{"formula": "Sc4AsSb2Bi", "sg": "P2/m", "xc": "r2SCAN+rVV10+SOC", "calculated E_gap [eV]": 0.00}
{"formula": "Al2GaP2Sb", "sg": "No. 8", "xc": "PET-MAD-S 1.6 (machine-learned potential)", "average volume per atom [Å³ per atom]": 23.0}
{"formula": "MoS8TiV2", "sg": "No. 25", "xc": "rVV10", "remark": "without LO-TO splitting", "highest optical phonon frequency at Γ [cm-1]": 401}
{"formula": "TaNbTi2C3", "sg": "R3m", "xc": "HSE06", "DOS within ~0.2 eV of EF [states/eV per atom]": 0.310}
{"formula": "GeSiTa2Zr2", "sg": "No. 99", "xc": "HSE06", "average volume per atom [Å³ per atom]": 17.8}
{"formula": "Mg2S2Se3TeZn4", "sg": "No. 1", "xc": "PBEsol", "average volume per atom [Å³ per atom]": 23.3}
{"formula": "IrMo3", "sg": "No. 223", "xc": "PBEsol", "bulk modulus B [GPa]": 307}
{"formula": "B4FeMn2Re", "sg": "No. 6", "xc": "r2SCAN", "average volume per atom [Å³ per atom]": 8.9}
{"formula": "MgO2Zn", "sg": "No. 123", "case": "uniaxially strained by +1% along [110], zero transverse strain", "xc": "PBEsol", "calculated lowest direct bandgap [eV]": 2.773, "observed": "MgO2Zn (alloy, P63mc): band gap = 4.5 eV (film)"}
{"formula": "O4WZn", "sg": "No. 13", "case": "+1.2% strain applied along the [001] axis", "xc": "r2SCAN+D3(BJ)", "calculated E_gap [eV]": 3.32}
{"formula": "Cl6Cs2HgSn", "sg": "No. 148", "case": "lattice fixed to that of Cs2SnHgBr6", "xc": "r2SCAN", "remark": "doubtful; without LO-TO splitting", "highest optical phonon frequency at Γ [cm-1]": 180}
{"formula": "Pt4AuCuSn2", "sg": "Amm2", "xc": "HSE06", "calculated E_gap [eV]": 0.00}